Simulation summary

formula & symmetry & case & observed & method & result \\
\hline
In2AlP2As & P3m1 & - & - & PBEsol & stiffness matrix element C13 38.39 GPa; stiffness matrix element C33 129.8 GPa; stiffness matrix element C44 29.98 GPa; Hill-averaged Poisson ratio 0.287; Vickers hardness predicted by an empirical model 5.170 GPa; longitudinal sound velocity vl (polycrystalline) 5.072 km/s \\
VGeSi & I4mm & - & - & PBEsol & stiffness matrix element C13 85.40 GPa; stiffness matrix element C33 345.4 GPa; stiffness matrix element C44 178.2 GPa; intraband plasma frequency ωp (isotropic average) 4.658 eV; ωp (basal plane) 4.941 eV; Drude ħω_p (c-axis component) 4.035 eV \\
2H-stannic sulfide & - & biaxially strained by -2% in the (0001) plane & unstrained SnS2 (2H (also labelled 1T), trigonal berndtite, P-3m1): C33 39 GPa (single crystal, 295 K, rho*v_L^2 from time-domain Brillouin scattering velocity) & PBE+D3(BJ) & stiffness matrix element C13 14.29 GPa; stiffness matrix element C33 33.16 GPa; stiffness matrix element C44 9.64 GPa; energy difference ΔE with respect to the unstrained lattice 9.113 meV per atom; average in-plane stress (tensile positive) -3.218 GPa; Hill-averaged Poisson ratio 0.252 \\
ordered InP0.5Sb0.5 & R-3m & - & - & r2SCAN & stiffness matrix element C13 45.80 GPa; stiffness matrix element C33 103.1 GPa; stiffness matrix element C44 35.14 GPa; intraband plasma frequency ωp (isotropic average) 6.223 eV; ωp (basal plane) 6.423 eV; Drude ħω_p (c-axis component) 5.802 eV \\
MgLi2O2 & P-3m1 & - & - & PBE+D4 & stiffness matrix element C13 51.39 GPa; stiffness matrix element C33 196.4 GPa; stiffness matrix element C44 96.07 GPa; Hill-averaged Poisson ratio 0.193; longitudinal sound velocity vl (polycrystalline) 9.077 km/s; shear sound speed (polycrystalline) 5.600 km/s \\
WMoB & P3m1 & - & - & r2SCAN & stiffness matrix element C13 179.9 GPa; stiffness matrix element C33 538.2 GPa; stiffness matrix element C44 170.5 GPa; intraband plasma frequency ωp (isotropic average) 5.600 eV; ωp (basal plane) 5.070 eV; Drude ħω_p (c-axis component) 6.534 eV \\
ordered Mg0.5Zn0.5Se & P3m1 & - & - & LDA & stiffness matrix element C13 40.32 GPa; stiffness matrix element C33 104.0 GPa; stiffness matrix element C44 16.00 GPa; Hill-averaged Poisson ratio 0.348; longitudinal sound velocity vl (polycrystalline) 4.453 km/s; shear sound speed (polycrystalline) 2.151 km/s \\
Ti2CuGa & I4/mmm & - & - & PBEsol & stiffness matrix element C13 127.0 GPa; stiffness matrix element C33 184.1 GPa; stiffness matrix element C44 110.0 GPa; intraband plasma frequency ωp (isotropic average) 4.908 eV; ωp (basal plane) 5.269 eV; Drude ħω_p (c-axis component) 4.093 eV \\
NbMo2 & I4/mmm & - & - & PBEsol & stiffness matrix element C13 154.0 GPa; stiffness matrix element C33 422.8 GPa; stiffness matrix element C44 86.36 GPa; intraband plasma frequency ωp (isotropic average) 7.457 eV; ωp (basal plane) 7.698 eV; Drude ħω_p (c-axis component) 6.950 eV \\
BPSe4 & I-4 & - & - & PBEsol & stiffness matrix element C13 28.08 GPa; stiffness matrix element C33 50.83 GPa; stiffness matrix element C44 33.34 GPa; Hill-averaged Poisson ratio 0.225; longitudinal sound velocity vl (polycrystalline) 3.582 km/s; shear sound speed (polycrystalline) 2.134 km/s \\
TiRhCuAl & P4mm & - & - & PBEsol & stiffness matrix element C13 147.9 GPa; stiffness matrix element C33 204.7 GPa; stiffness matrix element C44 102.1 GPa; intraband plasma frequency ωp (isotropic average) 4.363 eV; ωp (basal plane) 4.348 eV; Drude ħω_p (c-axis component) 4.394 eV \\
BeZnSeTe & P3m1 & - & - & PBEsol & stiffness matrix element C13 30.83 GPa; stiffness matrix element C33 137.3 GPa; stiffness matrix element C44 27.51 GPa; Hill-averaged Poisson ratio 0.271; longitudinal sound velocity vl (polycrystalline) 4.528 km/s; shear sound speed (polycrystalline) 2.539 km/s \\